DFT results

Within DFT-r2SCAN, ScCoC2 (Cc) is found to have a density of 4.95 g/cm³, a cohesive energy (E_coh) of 6.31 eV/atom and a DOS at the Fermi level of 0.352 per eV per atom.
Within DFT-r2SCAN, huntite-type CeSc3(BO3)4 is found to have a theoretical Eg^dir of 1.09 eV.
KSiClO3 (R3m) was studied in r2SCAN+rVV10, where its formation energy equals -2.22 eV/atom.
Tl3Mo3SbSe3 (P63/m) was studied in DFT-r2SCAN, where its volume per atom equals 26.8 A^3/atom.
Within DFT-HSE06, PaOF3 (P2/m) is found to have a theoretical Eg^dir of 5.30 eV.
Within DFT-r2SCAN, LiNiO2 (P-1) is found to have a volume per atom of 8.1 A^3/atom.
When Ca3B2N4 (phase not stated) is measured, the formation enthalpy is -1062.1 kJ/mol (298 K, oxide melt solution calorimetry). Within DFT-r2SCAN, Ca3B2N4 (C2/m) is found to have a formation energy of -1.27 eV/atom.
Mg2PtSi (P63/mmc) was studied in DFT-r2SCAN, where its formation energy equals -0.47 eV/atom.
Experimentally, Li2MnO3 (monoclinic, C2/m) has a density of 3.9 g/cm³. Within r2SCAN+U, Li2MnO3 (R-3m) is found to have a density of 2.88 g/cm³.
Within r2SCAN+rVV10, Zn(OH)2·H2O (Pna21) is found to have a theoretical Eg^dir of 3.45 eV.
Mg2CdF6 (R-3) was studied in r2SCAN+rVV10, where its formation energy equals -3.26 eV/atom.
When CsMnSb (P4/nmm) is measured, the ordered moment is 4.31 μB (for Mn, at 10 K, by neutron diffraction). CsMnSb (P4/nmm) was studied in r2SCAN+rVV10, where its largest local moment equals 4.28 Bohr magnetons, its magnetization equals 0.00 T and its magnetic energy difference ΔE = E_other − EFM (lowest-energy other order) equals -239 meV per magnetic atom.
Within DFT-r2SCAN, MgCd2Tl (I4/mmm) is found to have a volume per atom of 23.1 A^3/atom.
Within r2SCAN+rVV10, Bi2Se2S (Pnma) is found to have a density of 7.32 g/cm³, a decomposition energy ΔEd (compound minus competing phases) of 19 meV atom⁻¹ and a cohesive energy (E_coh) of 3.14 eV/atom.
Within DFT-HSE06, double perovskite Cs2NaScBr6 (Fm-3m) is found to have a theoretical Eg^dir of 4.56 eV, a density of 3.84 g/cm³ and a decomposition energy ΔEd (compound minus competing phases) of -5 meV atom⁻¹.
Within r2SCAN+rVV10, Ca3Ti2Ir2O12 (Pm) is found to have a net magnetization of 0.00 μ_B/atom.
Within r2SCAN+rVV10, Li2CN2 (Pnnm) is found to have a formation energy of -0.75 eV/atom.
In experiments on CsTbCdSe3 (Cmcm), the volume is 31.23 Å³/atom (153 K, diffraction). CsTbCdSe3 (Cmcm) was studied in DFT-r2SCAN, where its volume per atom equals 32.2 A^3/atom.
Within DFT-HSE06, CuBe2AlSe4 (I-4) is found to have a theoretical bandgap of 3.01 eV.
Na5Ge4Cl (P-42m) was studied in DFT-PBE, where its formation energy equals -0.36 eV/atom.
AlSiCN (P3m1) was studied in DFT-r2SCAN, where its decomposition energy ΔEd (compound minus competing phases) equals 31 meV atom⁻¹.
Within DFT-r2SCAN, Na3Fe2N4 (Pnma) is found to have a net magnetization of 0.00 μ_B/atom.
Within DFT-PBE, TaRuSi (Pnma) is found to have a density of 11.57 g/cm³, a decomposition energy ΔEd (compound minus competing phases) of -112 meV atom⁻¹, a cohesive energy (E_coh) of 7.14 eV/atom and a DOS at the Fermi level of 0.71 per eV per atom.
Within DFT-r2SCAN, Eu2HgO4 (C2/m) is found to have a shear modulus μ of 23 GPa and an E of 59 GPa.